## Rh2Cu4Al9 [P-3m1]
r2SCAN results
density of states within about 0.4 eV of the Fermi level: 0.190 states/eV per atom

## NbTaY2Si2 [P-4m2]
HSE03 results
bulk modulus: 111 GPa

## rutile niobium(IV) oxide
HSE06 results
density of states within about 0.2 eV of the Fermi level: 0.316 states/eV per atom
shear modulus (Hill average): 119.1 GPa
Young's modulus (Hill average): 311.5 GPa
energy relative to the I41/a structure: 76.69 meV/atom
Poisson's ratio (Hill average): 0.308
longitudinal speed of sound in a polycrystal: 8.485 km/s
lab value: NbO2 (tetragonal, I41/a): shear modulus 97.7 GPa (298 K, Hill average from single-crystal constants, ultrasonic pulse), Poisson's ratio 0.319 (296 K, Hill average from single-crystal constants, ultrasonic pulse), longitudinal speed of sound 7.877 km/s (298 K, Hill average from single-crystal constants, ultrasonic pulse)

## beta2-UNa2F6
SevenNet-0 (machine-learned potential) results
shear modulus (Hill average): 21.78 GPa
Young's modulus (Hill average): 55.90 GPa
elastic constant C11: 67.48 GPa
elastic constant C12: 31.67 GPa
elastic constant C13: 23.27 GPa
elastic constant C33: 98.11 GPa

## Mg2GeO4 [I-42d], +3% biaxial strain in the (001) plane, other dimensions held
HSE06 results
mean distance to the nearest neighbour: 1.838 Å
shortest distance from Ge to its first shell of neighbours: 1.770 Å
longest distance from Ge to its first shell of neighbours: 1.770 Å

## Sn3Si3C8 [R3m]
r2SCAN results
remark: doubtful: the average over energy may be far from the value at the Fermi level itself, and can even change the other way
density of states within about 0.4 eV of the Fermi level: 0.034 states/eV per atom

## ScO2 (scandium dioxide) [C2/m], -1.2% (001) biaxial strain
HSE06+BSE results
binding energy of the lowest direct exciton: 0.792 eV
energy of the lowest bright exciton: 4.571 eV
refractive index at 589 nm with excitons: 2.209

## Cu2O (red copper oxide) [Pn-3m], applied [110]–[001] shear of +4.5%
HSE06 results
computed smallest direct gap: 1.912 eV
hole mass (harmonic mean over directions): 0.542 m_e
energy relative to the unstrained cell: 1.064 meV/atom
shear stress: 0.599 GPa
lab value: unstrained Cu2O (Pn-3m): hole mass 0.7 m_e; unstrained Cu2O (cuprite, Pn-3m): band gap 2.17 eV (single crystal, 1.2 K, optical absorption)

## Cu3Ni4LuO12 [Im-3]
PBEsol results
volume: 9 Å³ per atom

## BaSr3Zr4O12 [P-42m]
TASK results
remark: doubtful
hole mass (harmonic mean over directions): 2.560 m_e

## AuRh8 [I4/mmm]
r2SCAN results
volume: 14 Å³ per atom

## Ge3SiC4 [P-6m2], +1% uniaxial deformation along [11-20]
GFN1-xTB (tight binding) results
remark: doubtful: it relaxed to a cell whose proportions differ from the given one's by over 8%
electron effective mass: 0.57 electron masses

## Cd2Pb3Se5 [R-3m], uniaxially strained by +2% along [11-20], zero transverse strain
HSE06 results
computed band gap: 0.9 eV

## CdGeCl6 [R-3]
HSE06 results
computed band gap: 2.9 eV

## CI3F3Si [C2/m]
r2SCAN+D3(BJ)+SOC results
hole mass (harmonic mean over directions): 1.944 m_e

## AuNi2La2 [Cmmm], -2.4% (001) biaxial strain
PBEsol+DMFT results
largest lasting moment of a d shell in the paramagnet: 0.076 μB
largest instantaneous moment of a d shell: 0.998 μB
mass enhancement of the quasiparticles: 1.168